Computed values

We ran LDA on xenon (P63/mmc) (pressure: 1.5 GPa) and found that its theoretical smallest valence-to-conduction band gap at the same k-point is 5.823 eV. In experiments on Xe (fcc, Fm-3m) at ambient pressure, the band gap is 9.3 eV.
When In3GaTeS3 (Pm) (+1% biaxial strain in the (001) plane) is calculated with r2SCANh, the theoretical smallest valence-to-conduction band gap at the same k-point is 2.167 eV.
We ran r2SCAN+rVV10 on CaIn2O4 (R-3m) (on the lattice of SrIn2O4) and found that its theoretical smallest valence-to-conduction band gap at the same k-point is 1.077 eV. When unstrained CaIn2O4 (Pnma) is measured, the band gap is 3.2 eV (powder, approximate, RuO2-loaded photocatalyst).
We ran GW (G₀W₀@r2SCAN) on C8H6CrO4 (P-1) and found that its theoretical smallest valence-to-conduction band gap at the same k-point is 4.814 eV.
We ran r2SCANh on NOCl (Pnma) (at 2 GPa) and found that its theoretical smallest valence-to-conduction band gap at the same k-point is 2.749 eV.
When n-decane (C10H22) (pressure: 1 GPa) is calculated with CAM-B3LYP, the theoretical smallest valence-to-conduction band gap at the same k-point is 11.53 eV.
When Li3TaO4 (I-43m) is calculated with WC, the theoretical smallest valence-to-conduction band gap at the same k-point is 4.556 eV. When Li3TaO4 (alloy, Fm-3m) is measured, the smallest direct gap is 4.95 eV (diffuse reflectance).
We ran optB88-vdW on β-quartz silica (uniaxial strain ε = -0.8% along [0001]) and found that its theoretical smallest valence-to-conduction band gap at the same k-point is 6.499 eV. Measurements on unstrained SiO2 (P42/mnm) find an optical gap of 8.75 eV (single crystal, 290 K, optical absorption threshold).
When Cu3CoC6N6 (P-31m) is calculated with MS1, the theoretical smallest valence-to-conduction band gap at the same k-point is 2.955 eV.
When Hg2Cd3SSe4 (R3m) (uniaxially strained by +2% along [0001], zero transverse strain) is calculated with HSE06, the theoretical smallest valence-to-conduction band gap at the same k-point is 0.524 eV.
When VNbHf2O8F2 (Cm) (pressure: 2 GPa) is calculated with HSE06, the theoretical smallest valence-to-conduction band gap at the same k-point is 4.682 eV.
We ran HSE06 on CdAu2GeS4 (Pmn21) and found that its theoretical smallest valence-to-conduction band gap at the same k-point is 2.318 eV and its optical transition energy (median) is 5.981 eV.
When Ga2B3N5 (Cm) ((010)-plane biaxial strain: +0.75%) is calculated with GW (G₀W₀@r2SCAN), the theoretical smallest valence-to-conduction band gap at the same k-point is 5.103 eV.
When Zn2AuAg3O8 (P-1) is calculated with GW (G₀W₀@HSE06), the theoretical smallest valence-to-conduction band gap at the same k-point is 2.662 eV.
When Ag3NO3Se (R3c) is calculated with vdW-DF-cx, the theoretical smallest valence-to-conduction band gap at the same k-point is 0.660 eV.
We ran r2SCANh on Sc4Se3Te3 (R-3m) and found that its theoretical smallest valence-to-conduction band gap at the same k-point is 1.867 eV.